First-principles data

Measurements on Sr2Ag2NiO2Se2 (I4/mmm) find a = 4.094 Å (powder).
Q: What does DFT-r2SCAN give for Sr2Ag2NiO2Se2 (space group I4/mmm)?
A: The lattice parameter along the a axis is 4.085 angstrom, the lattice parameter c is 19.51 angstrom, the density is 6.522 g/cc, the average nearest-neighbor distance is 2.491 angstrom and the shortest nearest-neighbor distance is 2.043 angstrom.